Formula, Symmetry, Case, Functional, Remark, Result, measured
(11-20)-oriented WC-type NbN surface, -, t_film = 5.9 Å, rVV10, -, work function 4.33 eV, NbN (phase not stated): work function = 3.92 eV
RbCd4As3, R-3m, "K substituting for Rb, 1 in 4", PBEsol, -, cell parameter a 4.471 angstrom; lattice parameter c 36.49 angstrom; average distance from the dopant site to its 12 nearest neighbors 3.682 angstrom; change in average atomic volume -0.653 %, -
HfSnSSe3, P3m1, "As substituting for Se (site 1 of 3), 1 in 12", PBE+D3(BJ), -, ΔE_sub 1.97 eV, -
ordered Mo0.5W0.5S2, "P-6m2, no. 187", "chromium incorporated on the molybdenum sublattice (CrMo), 1 out of 4", PBE, doubtful: it includes the strain energy of another functional's geometry, ΔE_sub 0.85 eV, -
Pt2Si, I4/mmm, "neutral Pt vacancy, 24-atom cell", PBE, -, D(E) averaged from about 0.4 eV below to about 0.4 eV above EF 0.310 states/eV per atom, -
Ag3SbO4, "P-43n, no. 218", -, r2SCAN, -, D(E) averaged from about 0.4 eV below to about 0.4 eV above EF 0.387 states/eV per atom, -
(10-11)-oriented ilmenite CdTiO3 surface, "R-3, no. 148", t_film = 17.4 Å, r2SCAN, -, calculated VBM–CBM gap 3.17 eV, "CdTiO3 (R-3): band gap = 4.03 eV (film, 174.85 nm, UV-Vis transmission)"
Janus SnSSe, -, "freestanding sheet, number of layers: 3", PBE+D3(BJ), doubtful, ionization energy 6.36 eV, -
(11-20)-oriented LaRu3SiSb surface, "P-6m2, no. 187", t_film = 5.7 Å, PBE, -, D(E) averaged from about 0.2 eV below to about 0.2 eV above EF 1.110 states/eV per atom, -
LiInS2, -, "(11-20) film, about 8 Å thick (on the ordered crystal's own axes), with Te for the outermost S", r2SCAN, -, ionization energy 6.10 eV, -
Fe6CoPt, P4/mmm, "neutral Co vacancy, 32-atom cell", PBEsol, -, D(E) averaged from about 0.4 eV below to about 0.4 eV above EF 0.799 states/eV per atom; spin polarisation of the electronic states near the Fermi level -32.81 %; total spin magnetic moment of the cell 70.71 μ_B; highest spin magnetic moment among all atomic sites 2.753 μ_B, -
CrFeBr6, "R3, no. 146", "freestanding sheet, thickness 1 layer", rev-vdW-DF2, not the ground state, highest spin magnetic moment among all atomic sites 3.743 μ_B, -
W3GeSi5, "Fmm2, no. 42", "indium incorporated on the silicon sublattice (InSi) (next to 1 Ge, 4 Si and 5 W), doped with 20% indium", PBEsol, -, D(E) averaged from about 0.4 eV below to about 0.4 eV above EF 0.284 states/eV per atom, -
Sr2GaTaO6, "I4/m, no. 87", -, SCAN, -, calculated lowest direct bandgap 4.532 eV, -
(100)-oriented β-Ga2O3 surface, -, t_film = 17.9 Å, PBEsol, -, calculated lowest direct bandgap 2.208 eV, "bulk Ga2O3 (β, C2/m): smallest direct gap = 4.9 eV (ARPES)"
Mg2SnZnO4, "Cmmm, no. 65", -, WC, -, V/N 11.5 A^3/atom, -